- LaPt2CuGe (#129): DFT (PBE) V/N 19.3 Å3/atom
- La2NiMnO6 (#194): r2SCAN+rVV10 formation energy -2.42 eV atom⁻¹
- (C3H3N3)2(I2) (#12): r2SCAN+D4 formation energy 0.08 eV atom⁻¹
- La2Cu2Cd (#127): DFT (PBE) density 7.00 g cm⁻³, E_compound − E_competing phases 7 meV atom⁻¹, crystal binding energy relative to isolated atoms 3.52 eV atom⁻¹, DOS(E_F) 0.97 per eV per atom
- KBaMnO3 (P21/m): r2SCAN+U net spin moment 0.00 Bohr magnetons per atom
- BaMnFe4O8 (P3): r2SCAN+U formation energy -1.95 eV atom⁻¹
- Fe2W2O9 (#87): DFT (PBE) formation energy -1.79 eV atom⁻¹
- hollandite-type MnO2, transition: Néel: r2SCAN+U fit to orders Curie-Weiss temperature from energy mapping -12 K, magnon band width W_mag (fit to spin configurations) 34 meV, magnon velocity from energy mapping 5.2 km s⁻¹ [measured: MnO2 (phase not stated): Curie-Weiss temperature = -480 K]
- FeCl3 (Cm): r2SCAN+rVV10 formation energy -1.11 eV atom⁻¹ [measured: FeCl3 (R-3): formation enthalpy = -399.49 kJ/mol, or -1.0351 eV/atom (298.15 K)]
- RbMnO2 (Pmmn): r2SCAN+U+rVV10 V/N 14.2 Å3/atom
- LiIn2SbO6 (#146): DFT (r2SCAN) formation energy -1.81 eV atom⁻¹
- Ca2NiN2 (#139): DFT (r2SCAN) V/N 15.3 Å3/atom [measured: volume = 15.56 Å³/atom (297 K, diffraction)]
- Ti2CdN (#194): DFT (r2SCAN) formation energy -1.11 eV atom⁻¹
- Cs4SnF6 (#8): DD-r2SCANH with spin-orbit coupling smallest vertical gap relative to the band gap E_g, both from DD-r2SCANH 0.46 eV
- ordered MgBr1.5Cl0.5 (#166), NM calculation: r2SCAN+rVV10 V/N 41.3 Å3/atom
- Cs4Ge9 (#107): the learned potential PET-MAD (at r2SCAN's structures) energy of formation ΔE_f from a machine-learned interatomic potential -0.182 eV atom⁻¹, MLIP energy relative to the mixture or to the other trial 20 meV atom⁻¹, MLIP pressure at the DFT cell 0.0 GPa